First-principles data

Ga2AlInN2As2 (space group P3m1), 1 + 1 superlattice by WC -> calculated band gap 0.0 eV
WSeS (space group R3m), 1 + 1 superlattice by GFN1-xTB (tight binding) -> calculated band gap 1.4 eV [measured: WSeS (R3m): optical gap = 1.84 eV (film, 1 layer, photoluminescence band centre)]
HfWN2 (space group P-6m2) by GGA-PBEsol -> calculated band gap 0.0 eV
TaS2, ultrathin sheet by optB86b-vdW -> calculated band gap 0.0 eV